Simulation summary

PET-MAD-S 1.6 (machine-learned potential) predicts that Y5Cu4Ga (P4/mmm, No. 123) has a V/N of 21.2 Å³/atom. PBEsol predicts that SnSiO4 (P63mc) has a V/N of 22.4 Å³/atom. r²SCAN gives In5GeSe2S2 (C2/m, No. 12) a V/N of 23.4 Å³/atom. PBEsol predicts that Fe4Pd2Pt3 (Fmm2, No. 42) has a V/N of 13.5 Å³/atom. CHGNet 0.3.0 (machine-learned potential) predicts that BaMnPtO6 (P312, No. 149) has a V/N of 15.3 Å³/atom. HSE12s gives Hf3Zn2Pb (P4/mmm, No. 123) a V/N of 20.0 Å³/atom. LDA predicts that ordered Sn0.5Ge0.5TeS (C2, No. 5) has a V/N of 29.3 Å³/atom. As measured, TlO4Cl (Pnma) has a volume of 17.02 Å³/atom (diffraction). SevenNet-0 (machine-learned potential) gives orthorhombic TlO4Cl (Pnma) (remark: doubtful: it relaxed to a cell whose proportions differ from the given one's by over 8%) a V/N of 18.3 Å³/atom. PET-OMat-S (machine-learned potential) gives Ta6V7 (R-3m, No. 166) a V/N of 15.8 Å³/atom. r²SCAN gives Cs2PbGeSb2 (Cm) a V/N of 40.2 Å³/atom. rev-vdW-DF2 predicts that Bi2SeS3 (Cm) has a V/N of 24.8 Å³/atom. PBEsol gives V4Mn7NiGa4 (P-43m, No. 215) (remark: doubtful) a V/N of 11.7 Å³/atom. PBEsol gives KHSeO3 (P-1, No. 2) a V/N of 14.1 Å³/atom. As measured, SrAgBi (P63/mmc) has a volume of 29.10 Å³/atom (diffraction). MACE-MPA-0 (machine-learned potential) gives SrAgBi (P63mc) a V/N of 30.0 Å³/atom. r²SCAN predicts that BaCu2O3 (P2/m, No. 10) has a V/N of 14.9 Å³/atom. PBEsol predicts that Ag2CdGeSTe3 (Cm, No. 8) has a V/N of 28.7 Å³/atom. MACE-MPA-0 (machine-learned potential) predicts that Ti2GaGe3 (Pm, No. 6) has a V/N of 16.0 Å³/atom. MACE-MPA-0 (machine-learned potential) gives Ni5Ag3 (Fmmm, No. 69) a V/N of 13.5 Å³/atom. PBEsol predicts that V3Ag4 (Fmmm) (remark: doubtful: the cells may differ in a second way, such as a distortion that only some of them made, so their differences needn't come from the stated change) has a V/N of 15.2 Å³/atom. HSE06 gives Rh4Ni2In2BC (I4/mmm, No. 139) a V/N of 12.9 Å³/atom. As measured, BaAg2 (Imma) has a volume of 27.99 Å³/atom (293 K, diffraction). PET-MAD-S 1.6 (machine-learned potential) gives BaAg2 (P6/mmm, No. 191) a V/N of 29.4 Å³/atom. Experiment gives CuNbO3 (C2/m) a volume of 13.54 Å³/atom (diffraction). SevenNet-0 (machine-learned potential) gives CuNbO3 (P21/c) a V/N of 11.5 Å³/atom. LDA predicts that KBr3 (P-1, No. 2) has a V/N of 32.5 Å³/atom. HSE06 gives Cu2O3 (Fdd2) a V/N of 10.0 Å³/atom. r²SCAN predicts that SnNi2S3 (P-3m1, No. 164) (remark: doubtful) has a V/N of 17.4 Å³/atom. r²SCAN predicts that FeAsSe (P21/c) has a V/N of 15.7 Å³/atom. Measurements on Co (Fm-3m) find a volume of 11.13 Å³/atom (diffraction). r²SCAN predicts that face-centered cubic Co has a V/N of 10.8 Å³/atom. SOGGA gives Pb4SnSe3TeS (Pm, No. 6) a V/N of 28.1 Å³/atom. Experiment gives CoPt3 (Pm-3m) a volume of 14.06 Å³/atom (diffraction). PBEsol gives CoPt3 (R-3m, No. 166) a V/N of 14.1 Å³/atom. PBEsol gives In5GeS4 (I4/m) a V/N of 21.8 Å³/atom. r²SCAN predicts that Al2SiS (I-42d, No. 122) has a V/N of 21.6 Å³/atom. When Mg2Si (Fm-3m) is measured, the volume is 21.22 Å³/atom (diffraction). vdW-DF predicts that β-Mg2Si has a V/N of 22.2 Å³/atom.